Formula	Space group	observed	Functional	Result
CrOCl	Pmmn, orthorhombic	-	r²SCAN+U+rVV10	cell volume per atom 15.8 Å³/atom
willemite-type Zn2GeO4	-	volume = 13.41 Å³/atom (diffraction)	r²SCANh	cell volume per atom 13.2 Å³/atom
Heusler MnRu2Si	Fm-3m, cubic	-	MACE-MPA-0 (a learned potential that was trained on PBE), at its own relaxed structure and not DFT's	cell volume per atom 13.0 Å³/atom
Ta2Rb3AsS11	Cc, monoclinic	optical gap = 2.21 eV (powder, electronic absorption spectroscopy)	vdW-DF2	calculated VBM–CBM gap 1.78 eV
sinoite (Si2ON2)	-	volume = 11.70 Å³/atom (diffraction)	MS2	cell volume per atom 11.8 Å³/atom
alpha-AlCe3	-	-	HSE06+D3	spin moment of cerium 1.18 μB
Be4B	P4/nmm, tetragonal	shear modulus = 135 GPa (ceramic, contains BeO and BeB2 impurities, some porosity), Poisson's ratio = 0.094 (ceramic, 1.5% voids)	BLYP	shear modulus (isotropic average) 145 GPa; Young's modulus (isotropic average) 320 GPa; polycrystalline Poisson's ratio ν 0.106; C11 355 GPa; C12 -8.1 GPa; C13 54.0 GPa
Fe4O5	Cmcm, orthorhombic	-	optB86b-vdW	total magnetic moment per atom 0.46 μ_B/atom